Computed values

AgFe₂GaTe₄ (I4̄2m) by HSE06 hybrid DFT → theoretical Eg^dir 2.00 eV
Zr₂S₃Cl (P3m1) by rev-vdW-DF2 → calculated density 3.91 g cm⁻³, signed distance to the hull of all other phases (positive above) 95 meV atom⁻¹, density of states at the Fermi energy 0.48 per eV per atom
ZrTiO₄ (Pca2₁) by r2SCAN meta-GGA → bulk modulus B0 189 GPa [experiment: ZrTiO4 (columbite-type (alpha-PbO2), disordered cations, Pbcn): bulk modulus = 144 GPa (ceramic, 300 K, high-pressure x-ray diffraction)]
Ba₂NiRhN₂ (Pmmm) by r2SCAN meta-GGA → phonon-limited resistivity at room temperature along the most conductive direction (r2SCAN) 5.75 μΩ cm, ρ_max/ρ_min over crystal directions in r2SCAN 40.97, r2SCAN electron-phonon resistivity at 77 K in the Ziman approximation 1.86 μΩ cm, phonon-limited (1/ρ)(dρ/dT) at room temperature from r2SCAN 0.388 % per K, Drude relaxation time at room temperature (r2SCAN) 28.7 fs, Drude plasma frequency calculated with r2SCAN 4.10 eV
BaIr₂Si₂ (I4/mmm) by r2SCAN meta-GGA → resistivity ρ at 300 K 17.0 μΩ cm
LiGa₂SbO₆ (R3) by DFT (PBE) → cell volume per atom 10.5 Å³ per atom
Ra3Au (R-3c) by PBEsol with the coupling to phonons → Sommerfeld constant γ 5.94 mJ/(mol K²)
rock-salt MgS (Fm3̄m) by HSE06 hybrid DFT → theoretical Eg^dir 4.89 eV
BaAsO₂I (Ama2) by r2SCAN+rVV10 → pressure coefficient of the mean refractive index 24.08 10⁻³ per GPa, highest photoelastic stress coefficient 14.69 per TPa, maximum acousto-optical figure of merit n⁶p²/(ρv³) for longitudinal sound waves 28.9 10⁻¹⁵ s³/kg, maximum Brillouin figure of merit n⁷p²/(ρv) 659.4 10⁻⁹ m² s/kg
Li₂InPb (P4/mmm) by DFT (PBEsol) → magnetic moment 0.00 Bohr magnetons per atom
WI₂F₆ (Fmmm) by HSE06 hybrid DFT → Eg (HSE06) 0.00 eV
KNa(IO3)2 (P21/c) by a symmetry test for piezoelectricity → highest thin-film figure of merit for energy harvesting (e31,f²/ε) 0.0 GPa, hydrostatic piezoelectric coefficient dh 0.0 pC/N, max. piezoelectric shear coefficient d_shear 0.0 pC/N, maximum thickness-shear electromechanical coupling coefficient k² 0.0 %
Nb₆PtCd (Pm3̄) by r2SCAN meta-GGA → calculated density 10.09 g cm⁻³, E_coh 5.83 eV/atom, density of states at the Fermi energy 1.26 per eV per atom
PbNbSe₂ (P6₃/mmc) by r2SCAN+rVV10 → magnetic moment 0.00 Bohr magnetons per atom
TlAgTe (P2₁3) by r2SCAN meta-GGA → calculated density 7.78 g cm⁻³, E_coh 2.62 eV/atom
Li2Mg2S3 (P63/mmc) by r2SCAN meta-GGA → cell volume per atom 16.5 Å³ per atom